DFT (PBE) gives a freestanding sheet of Sb2S3 (+2.4% uniaxial strain along a shortest lattice vector) an energy relative to the unstrained cell of 3.296 meV/atom and a uniaxial stress, positive in tension of 1.660 N/m.
SevenNet-0 (machine-learned potential) predicts that SnTe (R-3m, rhombohedral) (remark: doubtful: it includes the strain energy of another functional's geometry) has a formation energy of -0.3 eV per atom. When SnTe (Fm-3m) is measured, the formation enthalpy is -15.04 kcal/mol.
DFT (PBEsol) gives anti-CdI2-type Ti2O (P-3m1, trigonal) (+1.5% biaxial strain in the (0001) plane) a lattice constant a of 2.998 Å, a lattice constant c of 4.678 Å, a density of 5.097 g/cm³, a mean distance to the nearest neighbour of 2.116 Å, a shortest distance from Ti to its first shell of neighbours of 2.116 Å and a longest distance from Ti to its first shell of neighbours of 2.116 Å. Measurements on unstrained Ti2O (hexagonal, P-3m1) find a = 2.959, c = 4.845 Å and a density of 5 g/cm³ (X-ray density).
DFT (PBEsol) predicts that a freestanding sheet of HgPbBr4 has a formation energy of -0.8 eV per atom.
PET-OMAD-S (machine-learned potential) predicts that WTa2N3 (P-6, hexagonal) has a shear modulus (Hill average) of 164.2 GPa, a Young's modulus (Hill average) of 420.7 GPa, an elastic constant C11 of 493.1 GPa, an elastic constant C12 of 245.3 GPa, an elastic constant C13 of 192.3 GPa and an elastic constant C33 of 638.5 GPa.
PBE+U predicts that Ni8FeMg3O16 (R3m, rhombohedral) has a lattice constant a of 5.912 Å and a lattice constant c of 28.96 Å.
r2SCAN meta-GGA predicts that Ge has a Poisson's ratio (Hill average) of 0.196, a Vickers hardness (empirical estimate) of 8.168 GPa, a longitudinal speed of sound in a polycrystal of 5.210 km/s, a transverse speed of sound in a polycrystal of 3.203 km/s and an elastic Debye temperature of 370.7 K. Experimentally, Ge (Fd-3m) has a Poisson's ratio of 0.27 (diamond, 300 K), a Knoop hardness of 7.65 GPa, a longitudinal speed of sound of 5.18 km/s (293 K), a transverse speed of sound of 3.207 km/s (cubic, 0 K) and a Debye temperature of 360 K (approximate value).
PET-OMAD-S (machine-learned potential) gives Al3Sn3Zr2 (P-4m2, tetragonal) a volume of 20 Å³ per atom.
r2SCAN meta-GGA predicts that Ti3HfN4 (C2/m, monoclinic) (+4.5% biaxial strain in the (001) plane, other dimensions held) has a calculated band gap of 0.0 eV.
GFN1-xTB (tight binding) predicts that Ga3SbN4 (Amm2, orthorhombic) (remark: doubtful: it relaxed to a cell whose proportions differ from the given one's by over 8%) has a shear modulus (Hill average) of 39.01 GPa, a Young's modulus (Hill average) of 102.9 GPa, a Poisson's ratio (Hill average) of 0.319, a longitudinal speed of sound in a polycrystal of 4.922 km/s, a transverse speed of sound in a polycrystal of 2.538 km/s and an elastic Debye temperature of 357.4 K.
PET-OMAD-S (machine-learned potential) predicts that TiN (+3% biaxial strain in the (110) plane, other dimensions held) (remark: without LO-TO splitting) has a highest zone-center phonon frequency of 494 cm⁻¹.
DFT-LDA gives NiCoSi4 (P4/mmm, tetragonal) a volume of 12 Å³ per atom.
PET-MAD-S 1.6 (machine-learned potential) gives InAl2 (P-3m1) a formation energy of 0.2 eV per atom.
SCAN predicts that SnPdRhTi (F-43m, cubic) (at 15 GPa) has a density of states within about 0.2 eV of the Fermi level of 0.718 states/eV per atom and a mean Fermi velocity of 2.986 10⁵ m/s.
SevenNet-0+D3(BJ) (machine-learned potential) predicts that ZrSiO4 (P2/c, monoclinic) (at 8 GPa) has a volume of 11 Å³ per atom. Experimentally, ZrSiO4 (I41/amd) at ambient pressure has a volume of 10.90 Å³/atom (diffraction).
rVV10 gives BN (P63/mmc, hexagonal) (+2% biaxial strain in the (0001) plane) a calculated band gap of 3.4 eV. When unstrained BN (hexagonal, P63/mmc) is measured, the band gap is 6.4 eV (approximate).